Computed values

[r2SCAN+rVV10] ordered Cd0.5Hg0.5Te (P4/mmm): calculated electronic band gap = 0.00 eV
[PBEsol] Sn2GeSe6, free-standing 2D crystal: hole effective mass (harmonic mean over directions) = 0.314 m_0
[r2SCAN] barium nickel tin oxide (Ba2NiSn2O7) (P1): largest atomic spin magnetic moment = 1.680 Bohr magnetons
[PBEsol] Sr2InTaO6 (P4/mmm): calculated electronic band gap = 0.65 eV; vs experiment: Sr2InTaO6 (P21/c): band gap = 3.84 eV (powder, diffuse reflectance)
[PET-MAD-S 1.6+D3(BJ) (machine-learned potential)] 1T-tin diselenide (remark: without LO-TO splitting): maximum zone-center phonon frequency (no LO-TO splitting) = 253 cm-1
[PBE] lead mercury sulfide (PbHgS2) (R-3m) (remark: doubtful): E_f = -0.27 eV per atom
[PET-OMat-S (machine-learned potential)] cesium palladium iodide (Cs2PdI6) (I4/mmm): mean atomic volume = 44.6 Å^3/atom
[r2SCAN] GeSi2 (C2/m), -1.5% uniaxial strain along [100]: hole effective mass (harmonic mean over directions) = 0.200 m_0
[r2SCAN+D4] β-silicon tetrabromide: calculated direct gap Eg,dir = 4.752 eV
[SevenNet-0 (machine-learned potential)] titanium manganese oxide (TiMnO4) (Cmmm): lowest ω_opt(Γ) (< 0 if imaginary) = 104.3 cm-1
[WC] strontium iron oxide (SrFeO2) (P4/mmm), spins alternating (001) planes: D(E) averaged from about 0.4 eV below to about 0.4 eV above EF = 0.544 states/eV per atom, largest atomic spin magnetic moment = 2.760 Bohr magnetons, ΔE relative to the FM-initialized calculation = 132.5 meV per Fe atom; vs experiment: SrFeO2 (P4/mmm): ordered moment = 3.6 μB (for Fe, at 10 K, by neutron diffraction, on a powder)
[LDA] MnRhGe (P-62m): D(E) averaged from about 0.2 eV below to about 0.2 eV above EF = 0.664 states/eV per atom, electron spin polarization in an energy window around EF = -43.80 %, largest atomic spin magnetic moment = 3.342 Bohr magnetons
[PET-OMat-S (machine-learned potential)] Ru-Pt-Ni compound RuPtNi2 (R-3m): incompressibility = 228 GPa
[GW (G0W0@PBE)] LaScO3 (lanthanum scandate) (P3m1): calculated direct gap Eg,dir = 5.458 eV; vs experiment: LaScO3 (Pnma): band gap = 6.0 eV (onset of optical conductivity)
[PBEsol] sodium lanthanum tantalum oxide (NaLa2TaO6) (P21/c): E_f = -3.17 eV per atom
[PBEsol] Be-Pt compound Be5Pt (F-43m): mean atomic volume = 8.7 Å^3/atom